Simulation summary

* Li<sub>2</sub>Au<sub>5</sub>(100) surface [C2/m], 14.0-Å-thick slab: LDA (remark: doubtful: it includes the strain energy of another functional's geometry) surface energy 1.05 J/m²
* NbTi3O8 [Pmm2]: GGA-PBEsol density of electronic states g(E) within roughly 0.4 eV on either side of the Fermi level 0.486 states/eV per atom
* Al5PAs4 [Cm], (010) surface, 8.0 Å film: GGA-PBE ionization potential 5.44 eV
* Ba<sub>3</sub>P [P-31m], lanthanum substitutional on barium, on 1 of 18 sublattice sites: MACE-MPA-0 (machine-learned potential) substitution energy 0.19 eV
* Hg<sub>3</sub>S<sub>2</sub>Se(010) surface [Cm], 19.0-Å-thick slab: HSE computed E<sub>gap</sub> 0.81 eV
* NbN(110) surface [I4<sub>1</sub>md], 6.1-Å-thick slab: HSE computed direct band gap 0.690 eV
* BiSbI6 [R-3]: PBE+D3(BJ) energy of mixing ΔE<sub>mix</sub> (reference states: BiI<sub>3</sub> and SbI<sub>3</sub>, both in space group R-3) 0.423 meV atom⁻¹
* SnO2 [P3221]: MACE-MPA-0 (machine-learned potential) V/N 19.4 Å^3/atom; vs observed: SnO2 (P42/mnm): volume = 11.91 Å³/atom (diffraction)
* MnS<sub>2</sub> [Pa-3]: GGA-PBE net magnetic moment μ 0.33 μ_B/atom
* hcp Al(10-10) surface, 19.7-Å-thick slab: GGA-PBEsol density of electronic states g(E) within roughly 0.4 eV on either side of the Fermi level 0.421 states/eV per atom
* Co<sub>2</sub>Cu<sub>2</sub>Al [I4/mmm]: EAM (force field) isotropic shear modulus μ (Hill approximation) 30.12 GPa, E<sub>VRH</sub> 81.66 GPa, elastic stiffness constant C<sub>11</sub> 111.4 GPa, elastic stiffness constant C<sub>12</sub> 97.34 GPa, elastic stiffness constant C<sub>13</sub> 94.80 GPa, elastic stiffness constant C<sub>33</sub> 91.56 GPa
* Ce<sub>2</sub>NAs, (11-20)-oriented slab, around 8 Å in thickness, indices relative to the ordered structure's axes: GGA-PBEsol work function Φ 2.79 eV